Computed values

Within LDA+SOC, 1T-PtS2 (on the lattice of PtSe2) is found to have a calculated lowest direct bandgap of 0.464 eV. Within PET-OMAD-S (machine-learned potential), D023 HfAl3 (at 10 GPa) is found to have a mean atomic volume of 15.4 Å³ per atom. Within HSE06@PBE, tin oxide (SnO2) (P4_2/nmc, no. 137) is found to have a calculated energy gap of 2.09 eV. In the lab, SnO2 (rutile, P42/mnm) shows a band gap of 3.7 eV. InAlN2 (P3m1) (+1% uniaxial strain along [0001]) was studied in SevenNet-l3i5 (machine-learned potential), where its strain energy per atom equals 1.019 meV atom⁻¹ and its tension-positive uniaxial stress equals 2.470 GPa. sodium tantalum niobium oxide (Na2TaNbO6) (Fm-3m, no. 225) was studied in SevenNet-l3i5 (machine-learned potential) (remark: without LO-TO splitting), where its highest-frequency Γ mode without LO–TO splitting equals 917 cm-1. Within PBE, hcp Tl (at 1.5 GPa) is found to have a mean atomic volume of 29.6 Å³ per atom. Experiment gives Tl (P63/mmc) at ambient pressure a volume of 28.57 Å³/atom (297 K, diffraction). Within PBEsol, hafnium palladium germanide (HfPdGe) (P4/nmm, no. 129) is found to have a density of states N(E) averaged over approximately E_F ± 0.2 eV of 0.691 states/eV per atom. Within PBE, lanthanum oxide (La2O3) (P-3m1, no. 164) (on the lattice of Gd2O3) is found to have a Voigt–Reuss–Hill shear modulus of 59.52 GPa, a Hill-averaged Young's modulus of 162.2 GPa, a C11 of 314.2 GPa, a C12 of 222.2 GPa and a C13 of 154.2 GPa. CdPO3 (R3, no. 146) (-1.2% uniaxial strain along [0001]) was studied in PBEsol, where its a equals 5.594 Å, its c-axis length equals 18.20 Å, its theoretical density equals 3.867 g/cm3, its average nearest-neighbour interatomic distance equals 1.693 Å, its shortest O–X distance (X in the first shell) equals 1.494 Å and its longest O bond length in the first coordination shell equals 1.626 Å. bismuth lanthanum oxide (BiLaO3) (Pmm2, no. 25) was studied in SevenNet-0+D3(BJ) (machine-learned potential), where its lowest q = 0 optical phonon frequency ν_opt (minus sign if imaginary) equals -156.8 cm-1. SnSi3C2Ge2 (Pmm2, no. 25) (+1.6% biaxial strain in the (001) plane) was studied in r2SCAN, where its a equals 3.447 Å, its lattice parameter b equals 3.711 Å, its c-axis length equals 10.34 Å, its theoretical density equals 4.673 g/cm3, its average nearest-neighbour interatomic distance equals 2.134 Å and its shortest Si–X distance (X in the first shell) equals 1.967 Å. Within r²SCAN+rVV10, IrAl3 (Pmm2) is found to have a density of states N(E) averaged over approximately E_F ± 0.2 eV of 0.207 states/eV per atom, an average Fermi velocity of 5.039 10⁵ m/s, a Voigt–Reuss–Hill shear modulus of 61.57 GPa, a Hill-averaged Young's modulus of 164.6 GPa, an isotropic Poisson ratio (VRH) of 0.336 and a polycrystalline longitudinal sound velocity of 5.601 km/s. Within PBE+U, the Ba-Gd-Zn compound BaGdZn (Pnma, no. 62) is found to have a formation energy from the elements of -0.02 eV/atom. the Ni-Ag-Cu compound NiAgCu2 (R3m, no. 160) was studied in SevenNet-l3i5 (machine-learned potential), where its formation energy from the elements equals 0.16 eV/atom. Within HSE06, a 2D form of HfZrTe2Se2 (remark: doubtful: the step to a band edge, which was taken from another method's bands, may not hold here) is found to have a VBM depth below vacuum of 5.02 eV. Within PBE+D3(BJ), CaSnO3 (R-3) (at 6 GPa) (remark: doubtful) is found to have a m_h* (harmonic average over directions) of 2.093 mₑ. yttrium lutetium tantalum oxide (YLuTa2O8) (C2, no. 5) (+1.2% biaxial strain in the (001) plane) was studied in r2SCAN, where its a equals 7.051 Å, its lattice parameter b equals 11.04 Å, its c-axis length equals 5.057 Å, its theoretical density equals 8.500 g/cm3, its average nearest-neighbour interatomic distance equals 1.962 Å and its shortest Y–X distance (X in the first shell) equals 2.305 Å. ordered GaP0.5As0.5 (P3m1, no. 156) was studied in PBE, where its mean atomic volume equals 22.3 Å³ per atom. the Pt-Co compound PtCo11 (Pmm2, no. 25) (at 10 GPa) was studied in MACE-MPA-0 (machine-learned potential), where its mean atomic volume equals 10.9 Å³ per atom. Within PBEsol, hexagonal GdCu5 (+2% uniaxial strain along [11-20], other dimensions held) is found to have a density of states N(E) averaged over approximately E_F ± 0.2 eV of 0.619 states/eV per atom, a spin polarization near E_F of 2.62 %, a largest local spin magnetic moment μ_spin of 6.822 μB, a strain energy per atom of 2.534 meV atom⁻¹ and a tension-positive uniaxial stress of 3.243 GPa. Within PET-OMat-S (machine-learned potential), the K-Bi compound KBi2 (Fd-3m, no. 227) is found to have a compression modulus of 30 GPa. orthorhombic BiF3 (+1% biaxial strain in the (001) plane) was studied in PW91, where its calculated energy gap equals 5.08 eV. Within LDA, ordered GeS1.5Se0.5 (P3m1, no. 156) is found to have a formation energy from the elements of -0.40 eV/atom. magnesium copper oxide (Mg3CuO4) (C2/m, no. 12) was studied in MACE-MPA-0 (machine-learned potential), where its formation energy from the elements equals -2.22 eV/atom. Al2BAs3 (P3m1) was studied in r2SCAN, where its calculated energy gap equals 0.50 eV. Within PBEsol, the Ta-Mn compound TaMn2 (P6_3/mmc, no. 194) (+1.6% biaxial strain in the (0001) plane) is found to have a density of states N(E) averaged over approximately E_F ± 0.4 eV of 1.454 states/eV per atom, a strain energy per atom of 8.819 meV atom⁻¹ and a direction-averaged in-plane stress σ_ip (positive for tension) of 7.031 GPa. ordered Hf0.5Ti1.5N (Amm2, no. 38) (+0.5% uniaxial strain along [010]) was studied in PBEsol, where its density of states N(E) averaged over approximately E_F ± 0.2 eV equals 0.475 states/eV per atom, its strain energy per atom equals 0.300 meV atom⁻¹ and its tension-positive uniaxial stress equals 1.752 GPa. clinopyroxene MgGeO3 (C2/c, no. 15) (+4.5% uniaxial strain along [001], other dimensions held) was studied in SevenNet-l3i5+D3(BJ) (machine-learned potential), where its strain energy per atom equals 15.35 meV atom⁻¹ and its tension-positive uniaxial stress equals 9.656 GPa. VMoCSi (P3m1) was studied in MACE-MPA-0 (machine-learned potential), where its C44 equals 75.14 GPa, its isotropic Poisson ratio (VRH) equals 0.316, its polycrystalline longitudinal sound velocity equals 6.501 km/s, its v_t (polycrystal) equals 3.374 km/s and its elastic Debye temperature θ_D equals 491.6 K. the Lu-Pt-In compound LuPtIn2 (P4/mmm, no. 123) was studied in PBE (remark: doubtful: it includes the strain energy of another functional's geometry), where its formation energy from the elements equals -0.53 eV/atom. Within PBE, La2CdS4 (Fd-3m) is found to have a compression modulus of 53 GPa. ordered Ta1.5Nb0.5O5 (Pmm2, no. 25) (+1.5% biaxial strain in the (001) plane) was studied in PBEsol, where its m_h* (harmonic average over directions) equals 1.792 mₑ.